With DFT-r2SCAN, we obtain for rhombohedral Br6 Ca2 In1 K1 (R3, rhombohedral) (on the lattice of KSr2InBr6) a ⟨d<sub>NN</sub>⟩ of 3.030 Å and an average distance from the Ca site to its 6 nearest neighbors of 2.967 Å.
With DFT-r2SCAN, we obtain for monoclinic Al1 B2 Ga1 N4 (Pm, monoclinic) (+3% biaxial strain in the (010) plane) a volume of 9 Å3/atom.
Calculations on Rb2ZrCl6 (R-3) with HSE06+D3(BJ) (remark: without LO-TO splitting) yield a highest Γ-point phonon frequency of 341 1/cm.
Calculations on orthorhombic Ge1 O8 Si1 Sr4 (F222, orthorhombic) with rigid-ion Morse (force field) yield a volume of 16 Å3/atom.
Calculations on alpha-RbN<sub>3</sub> (I4/mcm, tetragonal) with DFT-PBEsol yield a volume of 18 Å3/atom.
With MACE-MPA-0 (machine-learned potential), we obtain for stannite Cu2ZnGeSe4 (I-42m) a volume of 23 Å3/atom. As measured, it has a volume of 21.73 Å³/atom (diffraction).
Calculations on monoclinic O4 Sc1 Ta1 (C2/m, monoclinic) with DFT-r2SCAN yield an average electron effective mass of 0.94 m_e.
With rVV10, we obtain for orthorhombic Ga1 Lu1 Te3 (Cmc2<sub>1</sub>, orthorhombic) (remark: doubtful: the gap is so narrow that the bands may be inverted) an average electron effective mass of 0.35 m_e.
With rVV10, we obtain for monoclinic Ge3 O4 (P2<sub>1</sub>/c, monoclinic) (+1.5% uniaxial strain along [001], other dimensions held) (remark: without LO-TO splitting) a highest Γ-point phonon frequency of 700 1/cm.
With DFT-HSE06, we obtain for triclinic Bi1 Br3 Cd1 Cl3 Rb1 (P1, triclinic) (remark: without LO-TO splitting) a highest Γ-point phonon frequency of 226 1/cm.
Calculations on hexagonal As2 Au1 Ba2 Li1 (P-6m2, hexagonal) (+2% biaxial strain in the (10-10) plane) with vdW-DF3-opt2 yield an electronic DOS in a window of about ±0.2 eV centered on the Fermi energy of 0.026 states/eV per atom.
Calculations on rhombohedral Br2 Li1 Rb1 (R-3m, rhombohedral) with DFT-PBEsol yield a volume of 29 Å3/atom. In the lab, Br2 Li1 Rb1 (Cmcm) shows a volume of 31.56 Å³/atom (diffraction).
With DFT-r2SCAN, we obtain for trigonal Al2 C4 Ta1 Ti5 (P3m1, trigonal) an electronic DOS in a window of about ±0.4 eV centered on the Fermi energy of 0.312 states/eV per atom.
With DFT (LDA), we obtain for monoclinic Ag1 Au1 Ba1 F6 (C2, monoclinic) (+6.75% shear strain between [001] and [010]) a calculated E<sub>g</sub> (direct) of 0.399 eV.
Calculations on alpha-Si3N4 (P31c) (+4.5% shear strain between [0001] and [11-20]) with DFT-PBEsol yield an ε(0) of 8. As measured, unstrained Si3N4 (α, P31c) has a static permittivity of 7.68 (CVD, at 35 GHz, density 3.15 g/cm3).
With SOGGA, we obtain for tetragonal Al2 Se4 Te1 (I4/m, tetragonal) (-3% uniaxial strain along [110], other dimensions held) an ε(0) of 18.
With DFT-r2SCAN, we obtain for cubic F6 Fe1 La1 (Fm-3m, cubic) (+1.6% biaxial strain in the (110) plane, other dimensions held) a largest local magnetic moment (spin contribution) of 4.208 μB, an E(ε) − E(0) of 5.402 meV per atom and a mean in-plane stress (negative in compression) of 2.681 GPa.
With DFT (LDA), we obtain for rhombohedral perovskite LaAlO<sub>3</sub> an ε(0) of 25. Measurements on it find a static permittivity of 24 (perovskite, 300 K, length-dependent impedance measurement).
Calculations on tetragonal Ga1 Na1 O4 Sn1 (I-4, tetragonal) with DD-PBE0 yield a calculated E<sub>g</sub> (direct) of 5.347 eV.
Calculations on In6P3NSb2 (P3m1) with PET-OMat-S (machine-learned potential) yield a formation energy per atom of 0.0 eV/atom.
With DFT-PBEsol, we obtain for monoclinic Cs1 Ir3 Rb2 Te6 (Cm, monoclinic) (remark: doubtful) an average electron effective mass of 0.25 m_e.
Calculations on monoclinic K2 Li2 Se4 Ti1 (C2/m, monoclinic) with DFT-r2SCAN (remark: doubtful) yield an average electron effective mass of 0.55 m_e.
Calculations on tetragonal Mg2 Pb1 Pt1 Sr1 (I4mm, tetragonal) with MACE-MPA-0 (machine-learned potential) (remark: doubtful: it relaxed to a cell whose proportions differ from the given one's by over 8%) yield a bulk modulus B of 40 GPa.
Calculations on CaIn2Se4 (I422) with GW (G0W0@r2SCAN) yield a calculated E<sub>g</sub> (direct) of 2.868 eV.
With DFT-r2SCAN, we obtain for trigonal Mo3 Nb4 Ru2 (P-3m1, trigonal) a ρ<sub>ab</sub> (phonon-limited, 300 K) of 31.26 μΩ·cm, a 300 K lattice-scattering resistivity along c of 22.27 μΩ·cm, an electron-phonon coupling strength λ of 0.609 and an average distance an electron travels between collisions at room temperature of 5.249 nm.
With MACE-MPA-0 (machine-learned potential), we obtain for rhombohedral Ir4 P4 S1 Te3 (R3, rhombohedral) (+1.5% biaxial strain in the (0001) plane) a volume of 19 Å3/atom.
Calculations on BeZnTeSe (Pmc21) with DFT-r2SCAN yield an orientationally averaged effective hole mass (harmonic average) of 0.410 m_e, a largest normal-mode wavenumber at the simulation cell's Brillouin-zone center of 470.9 1/cm and a mixing enthalpy with respect to Pmc21 BeZnTe<sub>2</sub> and Pmc21 BeZnSe<sub>2</sub> of 41.74 meV per atom.
With DFT-r2SCAN, we obtain for rhombohedral Al1 Ca1 Ge1 Pd1 (R3m, rhombohedral) a volume of 21 Å3/atom.
With DFT-r2SCAN, we obtain for orthorhombic F1 S1 Y1 (Pnma, orthorhombic) (-3% biaxial strain in the (001) plane, other dimensions held) an E(ε) − E(0) of 16.26 meV per atom and a mean in-plane stress (negative in compression) of -4.543 GPa.
Calculations on triclinic Cd2 Mg1 O6 Zn3 (P1, triclinic) with DFT (LDA) yield an average electron effective mass of 0.13 m_e.
Calculations on monoclinic Ba1 Ge1 Se4 Sr1 (Pm, monoclinic) with PET-OMAD-S (machine-learned potential) yield a largest normal-mode wavenumber at the simulation cell's Brillouin-zone center of 288.8 1/cm.
Calculations on cubic Cd1 In1 Li2 (F-43m, cubic) with SevenNet-l3i5 (machine-learned potential) yield a formation energy per atom of -0.3 eV/atom.